TaVIr2O8 [Immm], +1% biaxial strain in the (001) plane; DFT-PBEsol; lowest optical phonon at the zone centre (negative if imaginary) 39.43 cm⁻¹
CsPb2F5 [I4/mmm]; PET-MAD-S 1.6+D3(BJ) (machine-learned potential) (remark: without LO-TO splitting); highest zone-center phonon 307 cm⁻¹
C3GeSi10 [R3m]; DFT-r2SCAN; volume 16.0 Å³ per atom
coesite (SiO2) [C2/c], +0.5% biaxial strain in the (010) plane; DFT-PBEsol; theoretical smallest direct gap 5.720 eV; vs measured: unstrained SiO2 (P42/mnm): optical gap 8.75 eV (single crystal, 290 K, optical absorption threshold)
TiNi2Ga [P4/mmm]; DFT-r2SCAN; density 7.664 g/cm³; mean distance to the nearest neighbour 2.544 Å; lattice constant a 3.020 Å; lattice constant c 5.581 Å; mean distance from the Ti site to its 12 nearest neighbours 2.660 Å
Mn2CoAl [F-43m], +1.5% biaxial strain in the (110) plane; DFT-r2SCAN; energy relative to the unstrained cell 5.218 meV/atom; mean in-plane stress, positive in tension 4.214 GPa
CsMg4SbBi2 [P4/mmm]; DFT-PBEsol; theoretical smallest direct gap 0.781 eV
Ga3Al3TeSe2S3 [P31m], +2% biaxial strain in the (0001) plane; r2SCAN+D3(BJ); volume 24.9 Å³ per atom
Cu8PdPt [P4/m], on the lattice of Ir8PdPt; DFT-PBEsol; density of states within about 0.2 eV of the Fermi level 0.426 states/eV per atom
Ti3Ir2NiSi3 [P-62m]; DFT-PBEsol (remark: without LO-TO splitting); highest zone-center phonon 387 cm⁻¹
Ba2SrCaTa2O9 [P-3m1]; MACE-MPA-0+D3(BJ) (machine-learned potential); bulk modulus 128 GPa
Ta5MoN6 [P-6]; N12 (remark: doubtful); density of states within about 0.4 eV of the Fermi level 0.300 states/eV per atom